## Hg$_{2}$PbTeSSe in No. 4, on the lattice of CdHg2TeSSe
HSE12 results
calculated minimum direct band gap: 1.939 eV

## PdTiZr in No. 129, +0.8% biaxial strain in the (001) plane
rSCAN results
DOS within ~0.2 eV of E$_{F}$: 0.764 states/eV per atom

## SnGe$_{5}$ in No. 156, at 1.5 GPa
HSE06 results
calculated VBM–CBM gap: 0.00 eV

## LiTi2IO6 in R3
LDA results
remark: doubtful: it includes the strain energy of another functional's geometry
ΔE$_{f}$: -2.45 eV atom⁻¹

## TeO2 in C2, at 4.5 GPa
PBEsol results
frequency of the lowest Γ-point optical mode (negative values denote imaginary frequencies): 122.6 cm⁻¹
average κ$_{L}$ at room temperature: 3.507 W m⁻¹ K⁻¹
average lattice thermal conductivity of the isotopically pure crystal at room temperature: 3.525 W m⁻¹ K⁻¹
expt.: TeO2 (paratellurite, P41212) at ambient pressure: thermal conductivity = 3 W/(m K) (single crystal)

## RhMgKH$_{6}$ in No. 216
r²SCAN results
density ρ: 3.057 g/cm3
average nearest-neighbour interatomic distance: 1.852 angstrom
lattice parameter along the a axis: 7.208 angstrom
mean bond length between the K site and its 12 nearest neighbours: 2.553 angstrom

## InPd$_{3}$ in No. 221
r²SCAN results
atomic volume: 16.1 A^3/atom

## In$_{4}$TeSe$_{2}$S in No. 6
LDA results
electron effective mass: 0.08 m₀

## RbGeAs in No. 156
sX-LDA results
calculated minimum direct band gap: 0.473 eV

## ZnAuLa$_{2}$Si$_{2}$ in No. 187
SevenNet-0 (machine-learned potential) results
bulk modulus K: 75 GPa

## La4Pt4SbAs3 in Imm2
PBEsol results
calculated VBM–CBM gap: 0.00 eV

## CaAl2Si2-type Cd$_{2}$BaAs$_{2}$
PBEsol results
frequency of the lowest Γ-point optical mode (negative values denote imaginary frequencies): 54.72 cm⁻¹
lattice thermal conductivity perpendicular to the c axis at room temperature: 4.011 W m⁻¹ K⁻¹
expt.: thermal conductivity = 2.83 W/(m K) (polycrystal, 295 K, laser flash)

## Ti3TaIn2 in P4/mmm, at 7.5 GPa
r²SCAN results
frequency of the lowest Γ-point optical mode (negative values denote imaginary frequencies): 104.5 cm⁻¹

## GeTe (germanium(II) telluride) in No. 156
TASK results
calculated minimum direct band gap: 1.330 eV

## K$_2$BaSnI$_6$ in R3, no. 146, [11$\bar{2}$0] axis strained uniaxially by -1.6%
HSE06 results
remark: without LO-TO splitting
highest-frequency Γ mode without LO–TO splitting: 106 cm⁻¹

## Mg$_{3}$STe$_{2}$ in No. 164
MS-B86bl results
harmonic mean of the directional hole effective masses: 0.361 m₀

## tetragonal barium molybdate(VI)
PBEsol results
bulk modulus K: 63 GPa
expt.: bulk modulus = 56 GPa (scheelite, high-pressure synchrotron powder X-ray diffraction)

## Cd3ZnSe4 in P-4m2
MS1 results
electron effective mass: 0.09 m₀

## GaRhRuGe in No. 216, on the lattice of RuCoGaGe
PBEsol results
calculated VBM–CBM gap: 0.00 eV

## Mg$_{2}$SSe in No. 115, +1.2% uniaxial strain along [001]
PBEsol results
strain-induced change in total energy: 0.275 meV per atom
stress along the uniaxial loading direction (positive for tension): 0.315 GPa

## Nb$_{2}$SrBa$_{3}$O$_{9}$ in No. 164, -3% biaxial strain in the (10-10) plane
PBEsol results
atomic volume: 14.9 A^3/atom
expt.: unstrained Nb2SrBa3O9 (P63/mmc): volume = 16.33 Å³/atom (diffraction)

## TiZrSe$_{4}$ in No. 10
HSE06 results
remark: doubtful
calculated VBM–CBM gap: 0.50 eV

## CrBa$_{2}$SbO$_{6}$ in No. 225
PBE0 results
maximum atom-resolved spin moment: 2.619 Bohr magnetons

## Cs$_{4}$Br$_{2}$IClF$_{4}$ in No. 38
r²SCAN results
atomic volume: 31.5 A^3/atom